Computed values

monoclinic VPt3Se8 [P2/m] by LDA → electronic DOS in a window of about ±0.4 eV centered on the Fermi energy 0.427 states/eV per atom, spin polarization near EF 47.82 %, maximum spin magnetic moment on a single atom 1.344 μB
AlIn3AsSb3 [R3m] by LDA (remark: doubtful: the gap is so narrow that the bands may be crossed or inverted) → calculated smallest direct gap 0.132 eV
rhombohedral CaAl2SnO6 [R32], external pressure of 15 GPa by GGA-PBEsol → effective mass of electrons 0.33 m0
hexagonal Ta3Co3Ge2Si [P-6] by PET-OMat-S (machine-learned potential) (remark: without LO-TO splitting) → ω_max(Γ) 418 cm-1
tetragonal PbTiO3, under uniaxial strain of +1.5% in the [110] direction by GGA-PBEsol (remark: without LO-TO splitting) → ω_max(Γ) 630 cm-1; vs lab value: unstrained PbTiO3 (tetragonal perovskite, P4mm): highest zone-centre phonon 626.8 cm⁻¹ (ceramic, 300 K, unpolarised Raman)
rhombohedral La2YAlO6 [R-3] by LDA (remark: doubtful) → effective mass of electrons 2.52 m0
monoclinic Fe2Ta4S5Se5 [Cm], NSP calculation by RPBE → electronic DOS in a window of about ±0.4 eV centered on the Fermi energy 0.406 states/eV per atom
tetragonal Pb2SeTe [P4mm], under uniaxial strain of -0.5% in the [001] direction by r²SCAN → lowest optical-branch frequency at the BZ center (negative for an imaginary mode) -41.99 cm-1